Calculated properties

F<sub>6</sub>SnZn (Pn-3, no. 201), Mn<sub>Zn</sub> by r2SCAN, against HSE06's band edges -> defect's donor level, below the conduction-band bottom 3.04 eV, defect's deepest level, from the nearer band edge 3.04 eV
B<sub>3</sub>NdO<sub>6</sub> (C2/c, no. 15) by r²SCAN -> volume 10.2 Å³/atom [expt.: volume = 10.18 Å³/atom (diffraction)]
Au(100)|MgO|MgO|NiO at −2% strain by PBE -> work function 4.55 eV, ordering energy 113 meV, film's stress -5.35 N/m, work of separation 0.475 J/m²
(001) surface of Ga-containing Si at −1.5% strain and a relative As chemical potential of −0.08 eV by LDA -> surface energy 0.445 J/m², clearing potential -0.950 eV, mean surface stress 1.88 N/m, distance to a phase boundary 0.87 eV, segregation energy -0.239 eV
1T-RhTe<sub>2</sub>, (0001) facet by RPBE -> adsorption energy of O by RPBE 2.07 eV, adsorption energy of OH by RPBE 0.89 eV, adsorption energy of O less that of OH by RPBE 1.18 eV
BeTe<sub>2</sub>Zn (I-42d, no. 122) by HSE -> calculated band gap 2.77 eV
BrIPtTe (P2<sub>1</sub>/m, no. 11) by optB86b-vdW -> barrier to sliding 9.97 meV/Å², barrier to sliding, at the harder gap if there are two 9.97 meV/Å²
GaAs strained by +1% and capped with AlGaAs<sub>2</sub>, cation layer first by r2SCAN (remark: positive if it keeps its carrier in the second material) -> valence band offset 0.237 eV, conduction band offset 0.324 eV
CrSi2 (I4/mmm), (103) surface, no spin by GGA-PBE -> surface energy 2.25 J/m2
normal spinel Al<sub>2</sub>MgO<sub>4</sub> by r²SCAN -> density 3.58 g/cm³, energy above competing phases -41 meV/atom, cohesive energy 6.15 eV/atom [expt.: density = 3.6 g/cm³ (spinel, 296 K), cohesive energy = 6.101 eV per atom]
Au<sub>2</sub>Be (I4/mcm, no. 140), (001) facet by GGA-PBE -> work function 4.62 eV
GeSbTh (P4/nmm, no. 129) by r²SCAN -> volume 27.3 Å³/atom